WMoN (space group R3m), at a pressure of 1.5 GPa; r²SCAN; calculated band gap: 0.00 eV
WSeTe, atomically thin sheet, +2.4% in-plane biaxial strain; LDA; lowest optical phonon at the zone centre (negative if imaginary): 141.0 cm⁻¹
Ag<sub>3</sub>CuNi<sub>2</sub>Sn<sub>2</sub> (space group Pm); r²SCAN; formation energy: 0.09 eV/atom
Fe2InO4 (space group R-3m), no spin; rSCAN; density of states within about 0.4 eV of the Fermi level: 0.559 states/eV per atom; energy relative to the ferromagnetic start: 1478 meV per Fe atom
HfSSe (space group P-3m1), ordered P-3m1 structure with 38% unlike-atom pairs; MACE-MPA-0+D3(BJ) (machine-learned potential); formation energy: -1.55 eV/atom
Cs<sub>4</sub>TiGeCl<sub>12</sub> (space group R-3m), at a pressure of 2 GPa; SevenNet-0 (machine-learned potential); volume: 28.4 Å³/atom
BiSbTe<sub>3</sub> (space group C2/m); LDA; volume: 30.9 Å³/atom
ordered Cd<sub>0.5</sub>Zn<sub>0.5</sub>O (space group P-4m2); LDA; density: 6.621 g/cm³; mean distance to the nearest neighbour: 2.023 Å; lattice constant a: 3.304 Å; lattice constant c: 9.638 Å; mean distance from the Cd site to its 4 nearest neighbours: 2.150 Å
ordered InTe<sub>0.25</sub>Se<sub>0.625</sub>S<sub>0.125</sub>, atomically thin sheet, uniaxial strain of -1.5% in the sheet plane, transverse to the shortest primitive vector; PBEsol; transverse strain in the plane: 0.441 %
In3ScO6 (space group R-3), R-3 order with 50% unlike pairs; MACE-MPA-0 (machine-learned potential); formation energy: -2.19 eV/atom
BaZrO<sub>3</sub> (barium zirconium oxide) (space group P6<sub>3</sub>/mmc); HSE06@PBE; calculated band gap: 5.00 eV [expt.: BaZrO3 (cubic perovskite, Pm-3m): band gap = 4.74 eV (UV-visible transmittance)]
Ge2SSe (space group Pmm2); PET-OMAD-S (machine-learned potential); formation energy: -0.26 eV/atom
Pb3ZnSe4 (space group R-3m); LAK; calculated smallest direct gap: 0.965 eV
Cd<sub>2</sub>ZnSe<sub>3</sub> (space group P3m1); Stillinger-Weber (force field); elastic constant C44: 25.23 GPa; Poisson's ratio (Hill average): 0.279; longitudinal speed of sound in a polycrystal: 4.173 km/s; transverse speed of sound in a polycrystal: 2.312 km/s; elastic Debye temperature: 259.2 K
NaSb (space group P2<sub>1</sub>/c); r²SCAN; hole mass (harmonic mean over directions): 0.691 m_e
ordered InGa<sub>0.5</sub>Al<sub>0.5</sub>S<sub>3</sub> (space group P-6m2); PBE+D3 (remark: doubtful: it includes the strain energy of another functional's geometry); formation energy: -0.70 eV/atom
ordered Sn<sub>0.5</sub>Si<sub>1.5</sub>GeC (space group Pmm2); PBE; formation energy: 0.39 eV/atom
ordered WGe<sub>0.5</sub>Si<sub>1.5</sub> (space group Pm); SevenNet-l3i5 (machine-learned potential); lowest optical phonon at the zone centre (negative if imaginary): 65.72 cm⁻¹
ZrSnO4 (space group Cmmm); rigid-ion Morse (force field); volume: 12.4 Å³/atom
La2Sb (space group I4/mmm), +1.6% biaxial strain in the (001) plane, other dimensions held; PBEsol; density of states within about 0.2 eV of the Fermi level: 1.369 states/eV per atom; energy relative to the unstrained cell: 5.840 meV/atom; mean in-plane stress, positive in tension: 1.881 GPa
Mn<sub>3</sub>Fe<sub>3</sub>SnGe (space group P-6m2), at a pressure of 2.5 GPa; PBEsol; change in volume: -1.364 %
β-tungsten monoboride (space group Cmcm); r²SCAN; density of states within about 0.2 eV of the Fermi level: 0.373 states/eV per atom; mean Fermi velocity: 7.029 10⁵ m/s
VNbO4 (space group P-4m2); PBEsol; formation energy: -2.47 eV/atom
bct elemental tin (space group I4/mmm); PET-MAD-S 1.6 (machine-learned potential); shear modulus (Hill average): 5.29 GPa; Young's modulus (Hill average): 15.23 GPa; elastic constant C11: 55.01 GPa; elastic constant C12: 52.35 GPa; elastic constant C13: 43.60 GPa; elastic constant C33: 39.87 GPa [expt.: Sn (I41/amd): shear modulus = 18.4 GPa (cast), Young's modulus = 44.3 GPa (298 K, commercially pure)]